- B2 WMo, biaxial ε∥ = +1.5%, (001) plane: EAM (force field) (remark: without LO-TO splitting) top zone-centre optical mode 190 1/cm
- Ga3PAsSb (space group No. 156): PBEsol (remark: without LO-TO splitting) top zone-centre optical mode 341 1/cm
- GaN5O14 (space group I-4): MACE-MPA-0+D3(BJ) (machine-learned potential) (remark: without LO-TO splitting) top zone-centre optical mode 2485 1/cm
- SiGe (space group No. 166), biaxial ε∥ = +0.5%, (0001) plane: PET-MAD-S 1.6 (machine-learned potential) (remark: without LO-TO splitting) top zone-centre optical mode 466 1/cm; vs observed: Si0.5Ge0.5 (diamond-type random alloy, Fd-3m): highest zone-centre phonon = 490 cm⁻¹ (film, 300 K, Raman scattering)
- MgZn2S2Se (space group No. 156), biaxial ε∥ = +3%, (0001) plane: PBE (remark: without LO-TO splitting) top zone-centre optical mode 334 1/cm
- InAl2NSb2 (space group No. 119): LDA (remark: without LO-TO splitting) top zone-centre optical mode 366 1/cm
- HfSiGe2 (space group P3m1): PET-OMat-S (machine-learned potential) (remark: without LO-TO splitting) top zone-centre optical mode 323 1/cm
- Pt10In2CS (space group No. 47): SevenNet-l3i5 (machine-learned potential) (remark: without LO-TO splitting) top zone-centre optical mode 264 1/cm
- MoSe2, 2D slab, biaxially strained in plane by -2%: MACE-MPA-0+D3(BJ) (machine-learned potential) (remark: without LO-TO splitting) top zone-centre optical mode 342 1/cm
- TiPt4Al (space group No. 216): MACE-MPA-0 (machine-learned potential) (remark: without LO-TO splitting) top zone-centre optical mode 278 1/cm
- YLuF6 (space group No. 10): r²SCAN (remark: without LO-TO splitting) top zone-centre optical mode 468 1/cm
- In2Ge2O7 (space group Fd-3m), at 1.5 GPa: PBEsol (remark: without LO-TO splitting) top zone-centre optical mode 790 1/cm
- Ni6GaSi2 (space group P-62m): PET-OMat-S (machine-learned potential) (remark: without LO-TO splitting) top zone-centre optical mode 386 1/cm
- B4PAsSb2 (space group P3m1): r²SCAN (remark: without LO-TO splitting) top zone-centre optical mode 748 1/cm
- HfZr3O8 (space group P-4m2): MACE-MPA-0 (machine-learned potential) (remark: without LO-TO splitting) top zone-centre optical mode 660 1/cm
- TiS2 (space group No. 164), biaxial ε∥ = +1%, (0001) plane: PBE+D3(BJ) (remark: without LO-TO splitting) top zone-centre optical mode 374 1/cm
- InGaN2 (space group P3m1): GFN1-xTB (tight binding) (remark: without LO-TO splitting) top zone-centre optical mode 465 1/cm
- Bi2Te3, 2D slab, biaxially strained in plane by -0.5%: PBEsol (remark: without LO-TO splitting) top zone-centre optical mode 149 1/cm
- In3GaPSb2As (space group No. 25): PET-OMat-S (machine-learned potential) (remark: without LO-TO splitting) top zone-centre optical mode 284 1/cm
- AlB2-type TiB2 (space group No. 191): PET-OMat-S (machine-learned potential) (remark: without LO-TO splitting) top zone-centre optical mode 884 1/cm
- BiSbSe3, 2D slab, biaxially strained in plane by +1%: MACE-MPA-0 (machine-learned potential) (remark: without LO-TO splitting) top zone-centre optical mode 212 1/cm
- Al2NP (space group No. 156), biaxial ε∥ = -2%, (0001) plane: PBEsol (remark: without LO-TO splitting) top zone-centre optical mode 647 1/cm
- Mg2AgCd (space group No. 225), pressure: 8 GPa: PET-OMAD-S (machine-learned potential) (remark: without LO-TO splitting) top zone-centre optical mode 271 1/cm
- tetragonal WSi2, -0.75% axial strain in the [100] direction: PET-OMAD-S (machine-learned potential) (remark: without LO-TO splitting) top zone-centre optical mode 425 1/cm; vs observed: WSi2 (I4/mmm): highest zone-centre phonon = 450 cm⁻¹ (film, Raman scattering)
- BaB6 (space group No. 221), biaxial ε∥ = -1.5%, (111) plane: AM05 (remark: without LO-TO splitting) top zone-centre optical mode 1175 1/cm
- In2AlSb3 (space group No. 44), keeping the Ga2AlSb3 lattice: PBE (remark: without LO-TO splitting) top zone-centre optical mode 338 1/cm
- Cu6ZnGe (space group No. 187): PET-OMAD-S (machine-learned potential) (remark: without LO-TO splitting) top zone-centre optical mode 241 1/cm
- MgHfInC (space group P-6m2): SevenNet-l3i5 (machine-learned potential) (remark: without LO-TO splitting) top zone-centre optical mode 506 1/cm
- CsO3Cl (space group No. 160), biaxial ε∥ = +1.5%, (11-20) plane: PBE (remark: without LO-TO splitting) top zone-centre optical mode 878 1/cm
- NaSr2SiI (space group No. 99): PET-OMat-S (machine-learned potential) (remark: without LO-TO splitting) top zone-centre optical mode 252 1/cm
- MgZn4O5 (space group No. 186): MACE-MPA-0 (machine-learned potential) (remark: without LO-TO splitting) top zone-centre optical mode 541 1/cm
- YBi2O4Cl (space group No. 123), biaxial ε∥ = +0.75%, (110) plane: PBEsol (remark: without LO-TO splitting) top zone-centre optical mode 529 1/cm